Computed values

At the HSE06 level, La4N2S3 [No. 15] (remark: without LO-TO splitting) shows a highest optical phonon frequency at Γ of 550 cm⁻¹.
According to LAK, the tantalum iridium boride TaIr2B4 [No. 71] has a computed energy gap of 0.00 eV.
At the r2SCAN level, Au2K2RbCsSb2 [No. 6] (-1% equibiaxial strain in (001)) shows a ΔE vs. the undeformed cell of 0.300 meV atom⁻¹ and a mean biaxial stress (tension positive) of -0.129 GPa.
According to PBEsol, RbLiMgO2 [C2/m] has an average electron effective mass of 0.39 m₀.
According to PBEsol, Hf2TiSiC4 [P3m1] has a ΔHf of -0.12 eV atom⁻¹.
At the r2SCAN level, Ga2Hf4CN [No. 164] (keeping the Ti4Ga2CN lattice) shows a basal-plane resistivity due to electron-phonon scattering at 300 K of 17.25 μΩ-cm, a phonon resistivity ρph parallel to c at T = 300 K of 20.07 μΩ-cm, an electron-phonon coupling constant λ of 0.287 and an electronic mean free path at T = 300 K of 9.306 nm.
In the lab, CsBr (Pm-3m) shows a shear modulus of 8.9 GPa (298 K, Hill average of single-crystal elastic constants, ultrasonic), a Young's modulus of 22.39 GPa (CsCl structure, polycrystal, 298 K, Voigt-Reuss-Hill average of single-crystal constants, from single-crystal elastic constants), a C11 of 30.63 GPa (CsCl type, single crystal, 298 K), a C12 of 8.4 GPa (CsCl type, single crystal, 298 K) and a C44 of 7.56 GPa (single crystal, 300 K). At the LDA level, B2 cesium bromide shows a G_Hill of 12.28 GPa, a VRH-averaged elastic modulus E of 30.89 GPa, a C11 of 36.89 GPa, a C12 of 13.41 GPa and a C44 of 12.66 GPa.
At the HSE06+BSE level, AlGa4BN6 [No. 146] (6 GPa) shows a BSE refractive index at 589 nm of 2.369.
According to HSE06, MgCdSTe [P3m1] has a computed energy gap of 1.55 eV.
According to r2SCAN, ordered HgSe0.5Te0.5 [No. 156] (+2.25% [1-100] uniaxial strain) (remark: without LO-TO splitting) has a highest optical phonon frequency at Γ of 167 cm⁻¹.
At the LDA level, CaAlGa3 intermetallic [No. 119] shows a density of states within about 0.2 eV of the Fermi energy of 0.261 states/eV per atom.
According to OFR2, AuInSn2 intermetallic [No. 99] has a ΔHf of 0.01 eV atom⁻¹.
At the PET-MAD-S 1.6 (machine-learned potential) level, LaSeF [R-3m] shows a mean atomic volume of 25.2 A^3/atom.
According to HISS, WNbRuNi [Pmmm] has a computed energy gap of 0.00 eV.
Experiment gives unstrained GaCo2Fe (Fm-3m) a volume of 11.80 Å³/atom (diffraction). At the CHGNet 0.3.0 (machine-learned potential) level, Heusler GaCo2Fe (-1.5% [111] uniaxial strain) shows a mean atomic volume of 11.6 A^3/atom.
At the r2SCAN level, LiBaInBi2 intermetallic [No. 119] shows a mean atomic volume of 32.1 A^3/atom.